First-principles data

| Formula | Space group | Functional | Remark | Calculated E_gap [eV] | measured |
|---|---|---|---|---|---|
| triclinic PtTeBr₂ | #2 | HSE06 | - | 1.18 | - |
| orthorhombic Zr₆O₂N | #58 | r2SCAN | - | 0.00 | - |
| alpha-BaZr(PO₄)₂ | #12 | r2SCAN+rVV10 | - | 5.00 | - |
| monoclinic BaIn₂P₂ | #11 | HSE06 | - | 0.91 | - |
| PrAlSi | I41md | rev-vdW-DF2 | 4f levels left out | 0.00 | - |
| beta-gallium(II) sulfide | - | HSE06 | - | 2.30 | band gap 2.52 eV (layered hexagonal, photoconductivity spectroscopy) |
| CdGaON | Pca21 | HSE06 | - | 1.68 | - |
| tetragonal BeGeAs₂ | #122 | DD-r2SCANH with spin-orbit coupling | - | 1.19 | - |
| orthorhombic Ba₂IrO₅ | #62 | HSE06 | - | 2.01 | - |
| Ba2Y2Zn8O13 | P1 | HSE06 | - | 3.26 | - |
| Zr4AsTe5 | R-3m | r2SCAN | - | 0.00 | - |
| orthorhombic Ni₃(BO₃)₂ (nickel orthoborate) | #58 | r2SCAN | - | 2.51 | - |
| HfTiN2 | R-3m | r2SCAN | - | 0.00 | - |
| MgB12 | Fm-3m | HSE06 | - | 1.05 | - |
| NdMoBO6 | P21/c | HSE06 | 4f levels left out | 4.99 | - |
| rhombohedral MgSn(CO₃)₂ | #148 | HSE06 | - | 4.92 | - |
| tetragonal MgMnPF | #129 | HSE06 | - | 0.75 | - |
| monoclinic WTeSe | #12 | r2SCAN+rVV10 | - | 0.00 | - |
| Cu2CdIn2S5 | Cm | HSE06 | - | 1.01 | - |
| tetragonal Zn₂SiO₄ (zinc silicate) | #122 | DD-r2SCANH with spin-orbit coupling | - | 6.42 | Zn2SiO4 (willemite, R-3): band gap 5.4 eV |
| tetragonal KAg₂PS₄ | #121 | HSE06 | - | 2.21 | band gap 2.92 eV (powder, optical absorption edge) |
| monoclinic BaMg₅O₆ | #12 | HSE06 | - | 4.92 | - |
| tetragonal Ag₅Zn₄In | #123 | r2SCAN | - | 0.00 | - |
| tetragonal Zn₂TeSe | #115 | HSEsol | - | 1.88 | ZnSe0.5Te0.5 (alloy, F-43m): band gap 2.12 eV |